Simulation summary

compound & symmetry & theory & phonon-limited resistivity at 300 K [μΩ cm] & observed \\
\hline
Zr2B2S & P63/mmc & PBEsol & 9.7 & - \\
YbGa & Pm-3m & r²SCAN & 15.3 & - \\
tetragonal LaRh$_2$Si$_2$ & I4/mmm & r²SCAN & 23.9 & - \\
tetragonal Nb$_2$AlSb$_3$ & P$\bar{4}$m2 & r²SCAN & 39.9 & - \\
delta-Ni$_2$Al$_3$ & P$\bar{3}$m1 & PBEsol & 5.2 & - \\
cubic actinium dihydride (AcH$_2$) & Fm$\bar{3}$m & PBEsol & 15.3 & - \\
rhombohedral Sc$_2$NS & R$\bar{3}$m & r²SCAN & 25.8 & - \\
hexagonal CaNbB$_4$ & P6/mmm & r²SCAN & 20.2 & - \\
tetragonal CaRuGe & P4/nmm & r²SCAN & 47.9 & - \\
tetragonal LiMgHg$_2$ & P4/mmm & r²SCAN & 8.5 & - \\
BaCo2Ga6Al3 & P6/mmm & PBEsol & 18.5 & - \\
cubic LiRh$_2$Ge & Fm$\bar{3}$m & r²SCAN & 3.5 & - \\
orthorhombic NaAgAl & Cmcm & PBEsol & 9.9 & - \\
HfSiTe & P4/nmm & PBEsol & 16.3 & - \\
Th2SbAs & R-3m & PBEsol & 26.0 & - \\
ZrGeSb & P4/nmm & r²SCAN & 22.8 & - \\
hexagonal Hf$_2$B$_2$Bi & P$\bar{6}$m2 & PBEsol & 18.2 & - \\
orthorhombic lutetium monogermanide (LuGe) & Cmcm & PBEsol & 21.7 & - \\
rhombohedral Th$_2$SbP & R$\bar{3}$m & PBEsol & 31.0 & - \\
tetragonal TaGaAl$_2$ & I4/mmm & r²SCAN & 21.1 & - \\
Sr2IrH4 & I4/mmm & r²SCAN & 24.3 & - \\
tetragonal NbMo$_2$ & I4/mmm & r²SCAN & 4.5 & - \\
orthorhombic Lu$_3$As$_2$Te & Immm & r²SCAN & 18.9 & - \\
hexagonal TaNbB$_4$ & P6/mmm & PBEsol & 9.2 & - \\
rhombohedral NaLi$_2$Pd$_3$ & R3m & PBEsol & 6.8 & - \\
NaBi & P4/mmm & PBEsol & 23.6 & - \\
tetragonal BaRh$_2$B$_2$ & I4/mmm & PBEsol & 22.9 & - \\
tetragonal Y$_2$PSe & P4/mmm & r²SCAN & 17.3 & - \\
orthorhombic Sr$_2$GeTe & Cmcm & r²SCAN & 75.0 & - \\
LiPt & P-6m2 & PBEsol & 4.4 & - \\
Pd3InH & Pm-3m & PBEsol & 13.7 & - \\
hexagonal YbZnSn & P6$_3$mc & r²SCAN & 17.9 & resistivity = 440 μΩ cm (300 K) \\